DFT results

PBEsol predicts that Ge2N2O (Cmc21) has a mean atomic volume of 13.9 Å^3/atom. Measurements on it find a volume of 13.68 Å³/atom (diffraction).
r2SCAN+D3(BJ) predicts that a two-dimensional (2D) nanosheet of 3R-MoS2 (layer count 1) has a cleavage energy of 0.44 J m⁻².
r²SCAN predicts that a neutral Na-on-As antisite in NaMnAs (P4/nmm) (24-atom cell) has a calculated HOMO-LUMO energy gap ΔE_HL of 0.077 eV.
r2SCAN+rVV10 predicts that TaNb4VN6 (Amm2) (remark: doubtful: it includes the strain energy of another functional's geometry) has an enthalpy of mixing ΔH_mix from the P-62m end members TaNb5N6 and TaV5N6 of 23.51 meV atom⁻¹.
r²SCAN gives Sb substituting for Ge (4-fold site) in gamma-Ge3N4 (Fd-3m) (1 in 12) a calculated largest eigenvalue gap in the neighborhood of the Fermi level of 1.365 eV and a calculated HOMO-LUMO energy gap ΔE_HL of 0.000 eV.
PBEsol predicts that a Cu substitutional (CuNi) in Ni (Fm-3m) (sublattice concentration 1/27) (remark: doubtful) has a net spin magnetization integrated over the cell of 16.23 μ_B.
PBE predicts that ZrHfSiGe (Pmn21) has an average DOS within approximately ±0.2 eV of the Fermi level of 0.214 states/eV per atom.
HSE06@PBE gives SnZnO3 (C2/m) a calculated energy band gap of 2.36 eV. Measurements on SnZnO3 (R-3) find an optical gap of 3.7 eV (at an unstated temperature, by optical absorption).
r²SCAN gives the (11-20) surface plane of Sn2GeSi (P3m1) (4.2 Å layer with hydrogen surface passivation) an E_surf with the bulk solid and H2 molecules as reference states of 0.185 J m⁻².
WC predicts that a (001) surface slab of MgO (t ≈ 8 Å, outermost Mg atoms replaced with Ni) has an average DOS within approximately ±0.2 eV of the Fermi level of 0.268 states/eV per atom, a spin polarization near the Fermi level of -48.15 % and a largest single-site spin moment (m_max) of 1.397 μ_B.
PBE predicts that the (001) surface of rock-salt LiCl (Fm-3m) (7.7 Å film) has an average distance from each atom to its closest neighbor of 2.516 Å, a film thickness (nucleus to nucleus) of 5.246 Å and a shortest interatomic distance d_min of 2.458 Å.
PBEsol predicts that the (11-20) surface plane of Sn3CGe2 (P3m1) (4.1 Å thick) has an average distance from each atom to its closest neighbor of 2.354 Å, a film thickness (nucleus to nucleus) of 3.192 Å and a shortest interatomic distance d_min of 2.075 Å.
PBE gives the (100) surface plane of NaKSe (Pnma) (8.1 Å thick) an average distance from each atom to its closest neighbor of 2.979 Å, a film thickness (nucleus to nucleus) of 9.610 Å and a shortest interatomic distance d_min of 2.718 Å.
PBE gives the (010) surface plane of CuCo9 (Amm2) (6.3 Å thick) a γ_surf of 2.56 J m⁻².
r²SCAN gives the (100) surface of BaH2 (Pnma) (13.3 Å film) a CBM depth below vacuum of 1.71 eV.
PBEsol predicts that a Fe-on-Ni substitution (FeNi) (site 3 of 3) in CuNi (P-6m2) (6.67% Fe doping) has a largest single-site spin moment (m_max) of 2.655 μ_B.
r2SCAN0 gives Al3In2ScN6 (Cm) a calculated energy band gap of 3.72 eV.
AM05 predicts that a Te-on-Br substitution (TeBr) in NaCl-type NaBr (sublattice concentration 1/16) has a calculated largest eigenvalue gap in the neighborhood of the Fermi level of 2.934 eV and a calculated HOMO-LUMO energy gap ΔE_HL of 0.000 eV. Experimentally, undoped NaBr (NaCl structure, Fm-3m) has a band gap of 7.5 eV (approximate value).
LDA predicts that a two-dimensional (2D) nanosheet of VS2 (P-3m1) (layer count 1) has an average DOS within approximately ±0.2 eV of the Fermi level of 0.792 states/eV per atom.
PBE+D3(BJ) predicts that a two-dimensional (2D) nanosheet of TiZrSe4 (P2/m) (2-layer slab) has a work function Φ of 5.33 eV.
PBEsol predicts that Eu substituting for La in La2O2Se (P-3m1) (1 in 12) has a calculated largest eigenvalue gap in the neighborhood of the Fermi level of 2.223 eV and a calculated HOMO-LUMO energy gap ΔE_HL of 0.000 eV.
PBE predicts that the (100) surface of tetragonal SrTiO3 (I4/mcm) (8.3 Å film) has a CBM depth below vacuum of 3.67 eV. When SrTiO3 (Pm-3m) is measured, the electron affinity is 3.9 eV.
r²SCAN gives Hg substituting for Ag (site 2 of 2) in K2Ag2SiGeO6 (C2) (1 in 6) a substitution energy of 1.16 eV.
PBEsol gives alpha-cristobalite GeO2 (P41212) a ρ of 3.893 g/cm3, an average distance from each atom to its closest neighbor of 1.754 Å, a lattice constant a of 4.983 Å, a c of 7.190 Å and an average nearest-neighbor distance around Ge (CN = 4) of 1.756 Å. Experimentally, it has a = 4.99, c = 7.06 Å (α-cristobalite type). Experimentally, GeO2 (amorphous, glass) has a density of 3.65 g/cm³.